Simulation summary

When the (11$\bar{2}$0) facet of potassium lutetium sulfide (KLuS$_{2}$) [R$\bar{3}$m] (8.0 Å thick film) is calculated with DFT-PBE, the calculated smallest direct gap is 2.633 eV.
In the lab, BN (hexagonal (h-BN), P63/mmc) shows a smallest direct gap of 6.4 eV (film, 300 K, photocurrent spectroscopy). When boron nitride (BN) [P$\bar{6}$m2] is calculated with AM05, the calculated smallest direct gap is 4.312 eV.
When B$_{3}$N$_{2}$P (100) [Imm2] (4.1 Å thick film) is calculated with HSE06@PBE, the calculated smallest direct gap is 1.195 eV.
When zirconium germanate (ZrGeO$_{4}$) [Cmmm] is calculated with DFT-PBEsol, the calculated smallest direct gap is 1.345 eV.